Calculated properties

| Crystal | Space group | Case | Functional | Remark | Volume [Å³/atom] | lab value |
|---|---|---|---|---|---|---|
| MgZrFe4 | F-43m, No. 216 | - | LDA | - | 12.7 | - |
| Sr2MgPbS4 | P2/m, No. 10 | - | PBEsol | - | 24.2 | - |
| HfTaV4 | F-43m, No. 216 | - | PBEsol | - | 15.1 | - |
| SrMn2P2 | P-3m1, No. 164 | - | HSE06 | doubtful: it relaxed to a cell whose proportions differ from the given one's by over 8% | 22.6 | - |
| In2ZrF6 | P-3m1, No. 164 | -1.2% biaxial strain in the (0001) plane | optB88-vdW | - | 17.2 | - |
| Hf2TiMoN4 | P2/m | - | MACE-MPA-0 (machine-learned potential) | - | 10.9 | - |
| PdInO2 | P6_3/mmc, No. 194 | - | optPBE-vdW | - | 14.6 | - |
| PtTe2 | Pnnm, No. 58 | - | BEEF-vdW | - | 27.0 | PtTe2 (P-3m1): volume 24.43 Å³/atom (diffraction) |
| LiCd2InSe4 | I-42m, No. 121 | - | PET-MAD-S 1.6+D3(BJ) (machine-learned potential) | - | 27.0 | - |
| LiAgHgSiSe3Te | P1 | - | PBEsol | - | 25.5 | - |
| Ca2SnS3 | Immm, No. 71 | - | r2SCAN | - | 23.8 | - |
| V2O5 | P-1, No. 2 | at 12 GPa | HSE06 | doubtful: the cell isn't fully relaxed | 11.1 | V2O5 (Pmmn) at ambient pressure: volume 12.91 Å³/atom (diffraction) |
| PdSnIn2 | Cmmm, No. 65 | - | optB88-vdW | - | 25.5 | - |
| WRu3Ge4 | R3, No. 146 | - | HSE06 | - | 14.4 | - |
| AuAgSn4 | P2/m | - | PBEsol | - | 24.8 | - |
| Ta2NbVN4 | Pmm2, No. 25 | - | PET-OMat-S (machine-learned potential) | - | 10.5 | - |